DFT results

HSE06 predicts that GaAlO3 [R3c] has a volume of 9 Å³/atom.

HSE06 gives rhombohedral N2SrZr [R-3m, No. 166] a volume of 14 Å³/atom.

r2SCAN gives tetragonal As4BeGeHgSi [I-4, No. 82] (1:1 superlattice) a volume of 22 Å³/atom.

r2SCAN gives monoclinic In4STe [Cm, No. 8] (1:1 superlattice) a volume of 28 Å³/atom.

r2SCAN predicts that ThPbS3 [P21/m] has a volume of 26 Å³/atom.

EAM (force field) gives monoclinic Pd2Pt2W [C2/m, No. 12] a volume of 16 Å³/atom.

r2SCAN gives rhombohedral C2TaZr [R-3m, No. 166] (2:2 superlattice) a volume of 12 Å³/atom.

PET-MAD-S 1.6 (machine-learned potential) gives orthorhombic Ge2Zr [Cmcm, No. 63] a volume of 18 Å³/atom. When Ge2Zr (Cmcm) is measured, the volume is 17.78 Å³/atom (diffraction).

EAM (force field) predicts that L21 AlNi2Ta has a volume of 14 Å³/atom.

HISS predicts that Hf2Zr2MnFe3 [P4mm] (2 + 2 superlattice) (remark: doubtful: the cell isn't fully relaxed) has a volume of 16 Å³/atom.

r2SCAN predicts that Rb2SrCaAsP [Pmm2] (1 + 1 superlattice) has a volume of 36 Å³/atom.

PBEsol gives orthorhombic Ge8HfTi2Zr [Pmm2, No. 25] (1:1 superlattice) a volume of 17 Å³/atom.

HSE06 gives tetragonal Ag2InS4Sc [I-4, No. 82] (1:1 superlattice) a volume of 25 Å³/atom.

PBEsol gives hexagonal BNNb4P2 [P-6m2, No. 187] (2:2 superlattice) a volume of 13 Å³/atom.

mBEEF gives tetragonal AsCa2PSn2 [P4mm, No. 99] a volume of 27 Å³/atom.

r²SCAN+D3(BJ) predicts that orthorhombic GeSSe [Pmmn, No. 59] (4:4 superlattice) has a volume of 24 Å³/atom.

PBEsol predicts that cubic antiperovskite OSnSr3 has a volume of 26 Å³/atom.

HSE06 predicts that orthorhombic Ir5Ta3Ti3W [Cmm2, No. 35] (1:1 superlattice) has a volume of 15 Å³/atom.

PBEsol predicts that rhombohedral AgInSeTe [R3m, No. 160] has a volume of 30 Å³/atom.

optB88-vdW gives tetragonal CaS2Y [P4/mmm, No. 123] a volume of 22 Å³/atom.

PET-OMat-S (machine-learned potential) predicts that orthorhombic Co2Hf4NiPd [Pmm2, No. 25] (1:1 superlattice) has a volume of 17 Å³/atom.

r2SCAN gives cubic FeHfZn4 [F-43m, No. 216] a volume of 14 Å³/atom.

r2SCAN predicts that monoclinic C3Mg2 [C2/m, No. 12] has a volume of 11 Å³/atom.

r²SCAN+D3(BJ) gives monoclinic AsPPo3 [P2/m, No. 10] (1:1 superlattice) a volume of 29 Å³/atom.

HSE06 predicts that orthorhombic Au2Cs2SeTe [Amm2, No. 38] (1:1 superlattice) has a volume of 42 Å³/atom.

HSE03 predicts that orthorhombic Al3NiRu [Cmmm, No. 65] (1:1 superlattice) has a volume of 13 Å³/atom.

r2SCAN predicts that tetragonal Cl2LaPrS2 [P4mm, No. 99] (1:1 superlattice) (remark: doubtful: the cell isn't fully relaxed) has a volume of 23 Å³/atom.

LC-ωPBE predicts that trigonal Cu2KNaTe2 [P-3m1, No. 164] has a volume of 26 Å³/atom.

HSE06 gives CaPbP2 [I-42d] a volume of 30 Å³/atom.

HISS predicts that trigonal Al3Cu2 [P-3m1, No. 164] has a volume of 15 Å³/atom.

PET-OMat-S (machine-learned potential) predicts that monoclinic AsIn2P [Cm, No. 8] has a volume of 28 Å³/atom.

PBEsol predicts that tetragonal Co2MoNb2Ti2W [P4mm, No. 99] (1:1 superlattice) has a volume of 15 Å³/atom.